1. MoTe2, sheet, two layers, turned 180°, Te over a hollow: rev-vdW-DF2 a 3.534 Å, average nearest-neighbor distance ⟨d$_{NN}$⟩ 2.730 Å, geometric thickness (center to center of the outermost atoms) 10.85 Å
2. ordered SnSSe$_{0.5}$Te$_{0.5}$ in #6: GGA-PBEsol (remark: doubtful) a 6.204 Å
3. Bi$_2$SeTe$_2$, nanosheet, double layer, interlayer rotation 180°, Te–Te eclipsed across the interface: PBE+D3(BJ) a 4.261 Å, average nearest-neighbor distance ⟨d$_{NN}$⟩ 3.049 Å, geometric thickness (center to center of the outermost atoms) 18.35 Å, center-to-center interlayer distance 11.07 Å
4. zincblende Si$_{0.5}$Ge$_{0.5}$: GGA-PBE a 5.599 Å, mass per unit volume 3.811 g/cm^3, average nearest-neighbor distance ⟨d$_{NN}$⟩ 2.425 Å, mean Si–neighbor distance (4 nearest neighbors) 2.425 Å
5. TaS$_2$, nanosheet, 2L, θ = 180°, S atop Ta: r2SCAN+D3(BJ) a 3.369 Å, average nearest-neighbor distance ⟨d$_{NN}$⟩ 2.466 Å, geometric thickness (center to center of the outermost atoms) 9.064 Å, center-to-center interlayer distance 6.030 Å
6. Cu2TlInSe4 in I-4: GGA-PBE a 5.910 Å, c-axis lattice parameter 11.93 Å, mass per unit volume 6.075 g/cm^3, average nearest-neighbor distance ⟨d$_{NN}$⟩ 2.508 Å, mean Se–neighbor distance (4 nearest neighbors) 2.574 Å
7. ThNBr in P4/nmm: r²SCAN a 4.071 Å, mass per unit volume 8.019 g/cm^3, average nearest-neighbor distance ⟨d$_{NN}$⟩ 2.676 Å, mean Br–neighbor distance (18 nearest neighbors) 3.717 Å [experimental value: a = 4.11, c = 7.468 Å (PbFCl type)]
8. Ta$_2$SiS$_2$, nanosheet, parallel-stacked bilayer, S on top of Ta: PBE+D3(BJ) a 3.502 Å, average nearest-neighbor distance ⟨d$_{NN}$⟩ 2.503 Å, geometric thickness (center to center of the outermost atoms) 14.67 Å, center-to-center interlayer distance 8.749 Å
9. Si, sheet, two layers, parallel, Si over Si: rev-vdW-DF2 a 4.127 Å, average nearest-neighbor distance ⟨d$_{NN}$⟩ 2.383 Å, geometric thickness (center to center of the outermost atoms) 2.414 Å, center-to-center interlayer distance 2.414 Å
10. WTe$_2$, nanosheet, double layer, interlayer rotation 180°, Te–Te eclipsed across the interface: rev-vdW-DF2 a 3.532 Å, average nearest-neighbor distance ⟨d$_{NN}$⟩ 2.735 Å, geometric thickness (center to center of the outermost atoms) 11.43 Å, center-to-center interlayer distance 7.785 Å
11. Pb$_5$SnSe$_6$ in #12: r²SCAN a 7.538 Å, unit-cell edge length b 13.06 Å, c-axis lattice parameter 7.539 Å, mass per unit volume 7.732 g/cm^3, average nearest-neighbor distance ⟨d$_{NN}$⟩ 3.054 Å, angle β between the conventional lattice vectors a and c 109.5 °
12. CdCl2, sheet: PBE+D3(BJ) a 3.846 Å, average nearest-neighbor distance ⟨d$_{NN}$⟩ 2.656 Å, geometric thickness (center to center of the outermost atoms) 2.914 Å
13. Ti6BSi2 in P-62m: GGA-PBE a 6.788 Å, c-axis lattice parameter 3.315 Å, mass per unit volume 4.446 g/cm^3, average nearest-neighbor distance ⟨d$_{NN}$⟩ 2.503 Å, mean Ti–neighbor distance (2 nearest neighbors) 2.487 Å [experimental value: a = 6.801, c = 3.338 Å (diffraction)]
14. WSSe, sheet, two layers, parallel, S over a hollow: PBE+D3(BJ) a 3.220 Å, average nearest-neighbor distance ⟨d$_{NN}$⟩ 2.454 Å, geometric thickness (center to center of the outermost atoms) 9.527 Å, center-to-center interlayer distance 6.265 Å
15. Y2Te2Se, sheet, two layers, parallel, Te over Te: PBE+D3(BJ) a 4.196 Å, average nearest-neighbor distance ⟨d$_{NN}$⟩ 2.959 Å, geometric thickness (center to center of the outermost atoms) 17.59 Å, center-to-center interlayer distance 10.65 Å
16. ScInAlN$_3$ in #8: GGA-PBE a 5.916 Å, unit-cell edge length b 10.31 Å, c-axis lattice parameter 5.324 Å, mass per unit volume 4.680 g/cm^3, average nearest-neighbor distance ⟨d$_{NN}$⟩ 1.987 Å, angle β between the conventional lattice vectors a and c 90.14 °
17. WGeSi in #65: r²SCAN a 4.628 Å, unit-cell edge length b 7.989 Å, c-axis lattice parameter 4.624 Å, mass per unit volume 11.06 g/cm^3, average nearest-neighbor distance ⟨d$_{NN}$⟩ 2.623 Å, mean W–neighbor distance (10 nearest neighbors) 2.663 Å
18. ScBiSe2Te, sheet, two layers, parallel, Te over Se: PBE+D3(BJ) a 4.036 Å, average nearest-neighbor distance ⟨d$_{NN}$⟩ 2.829 Å, geometric thickness (center to center of the outermost atoms) 17.31 Å, center-to-center interlayer distance 10.46 Å
19. ordered CdS$_{0.75}$Se$_{0.25}$ in #38: GGA-PBE a 4.242 Å, unit-cell edge length b 8.487 Å, c-axis lattice parameter 12.00 Å, mass per unit volume 4.805 g/cm^3, average nearest-neighbor distance ⟨d$_{NN}$⟩ 2.582 Å, mean Cd–neighbor distance (4 nearest neighbors) 2.598 Å
20. ScSbSeTe$_2$, nanosheet, parallel-stacked bilayer, Se on top of Te: PBE+D3(BJ) a 4.084 Å, average nearest-neighbor distance ⟨d$_{NN}$⟩ 2.846 Å, geometric thickness (center to center of the outermost atoms) 17.63 Å, center-to-center interlayer distance 10.63 Å
21. Sb2SSeI2 in Pmn21: PBE+D3(BJ) a 4.082 Å, unit-cell edge length b 8.547 Å, c-axis lattice parameter 10.25 Å, mass per unit volume 5.651 g/cm^3, average nearest-neighbor distance ⟨d$_{NN}$⟩ 2.764 Å, mean Se–neighbor distance (3 nearest neighbors) 2.743 Å
22. WSeTe, nanosheet, bilayer, 0° twist, Te at the hollow site: PBE+D3(BJ) a 3.389 Å, average nearest-neighbor distance ⟨d$_{NN}$⟩ 2.603 Å, geometric thickness (center to center of the outermost atoms) 10.13 Å, center-to-center interlayer distance 6.621 Å
23. CoNiCu$_2$ in #156: GGA-PBE a 2.515 Å, c-axis lattice parameter 8.344 Å, mass per unit volume 8.890 g/cm^3, average nearest-neighbor distance ⟨d$_{NN}$⟩ 2.485 Å, mean Co–neighbor distance (12 nearest neighbors) 2.513 Å
24. BiSbSe2Te, sheet, two layers, turned 180°, Se over Se: r2SCAN+D3(BJ) a 4.154 Å, average nearest-neighbor distance ⟨d$_{NN}$⟩ 2.895 Å, geometric thickness (center to center of the outermost atoms) 18.13 Å, center-to-center interlayer distance 10.91 Å
25. Li$_2$BaSi in #59: GGA-PBE a 4.655 Å, unit-cell edge length b 6.688 Å, c-axis lattice parameter 6.371 Å, mass per unit volume 3.002 g/cm^3, average nearest-neighbor distance ⟨d$_{NN}$⟩ 2.862 Å, mean Ba–neighbor distance (12 nearest neighbors) 3.555 Å [experimental value: a = 4.682, b = 6.74 Å (single crystal, X-ray diffraction, on the paper's own axes), density = 2.95 g/cm³ (experimental)]
26. WS$_2$, nanosheet, double layer, interlayer rotation 180°, S–S eclipsed across the interface: PBE+D3(BJ) a 3.156 Å, average nearest-neighbor distance ⟨d$_{NN}$⟩ 2.410 Å, geometric thickness (center to center of the outermost atoms) 9.797 Å, center-to-center interlayer distance 6.642 Å
27. ordered In$_{0.5}$Ga$_{0.5}$Se, nanosheet, bilayer, 0° twist, Se at the hollow site: PBE+D3(BJ) a 3.894 Å, average nearest-neighbor distance ⟨d$_{NN}$⟩ 2.571 Å, geometric thickness (center to center of the outermost atoms) 13.29 Å, center-to-center interlayer distance 8.168 Å
28. Hf$_2$ZrCN$_2$ in #156: GGA-PBEsol a 3.223 Å, c-axis lattice parameter 7.883 Å, mass per unit volume 11.43 g/cm^3, average nearest-neighbor distance ⟨d$_{NN}$⟩ 2.249 Å, mean N–neighbor distance (6 nearest neighbors) 2.283 Å
29. NbGa$_3$ in #139: GGA-PBE a 3.825 Å, c-axis lattice parameter 8.796 Å, mass per unit volume 7.796 g/cm^3, average nearest-neighbor distance ⟨d$_{NN}$⟩ 2.705 Å, mean Nb–neighbor distance (12 nearest neighbors) 2.844 Å [experimental value: a = 3.79 Å (TiAl3 type (DO22))]
30. cubic AlSb: GGA-PBEsol a 6.168 Å, mass per unit volume 4.210 g/cm^3, average nearest-neighbor distance ⟨d$_{NN}$⟩ 2.671 Å, mean Sb–neighbor distance (4 nearest neighbors) 2.671 Å [experimental value: a = 6.136 Å (sphalerite, 298 K), density = 4.26 g/cm³ (cubic, 298 K)]
31. ordered Zr$_{0.5}$Ti$_{0.5}$Si in #31: GGA-PBE a 3.728 Å, unit-cell edge length b 6.772 Å, c-axis lattice parameter 5.184 Å, mass per unit volume 4.956 g/cm^3, average nearest-neighbor distance ⟨d$_{NN}$⟩ 2.545 Å, mean Si–neighbor distance (9 nearest neighbors) 2.655 Å
32. PbBr$_2$, nanosheet: rev-vdW-DF2 a 4.389 Å, average nearest-neighbor distance ⟨d$_{NN}$⟩ 3.057 Å, geometric thickness (center to center of the outermost atoms) 3.419 Å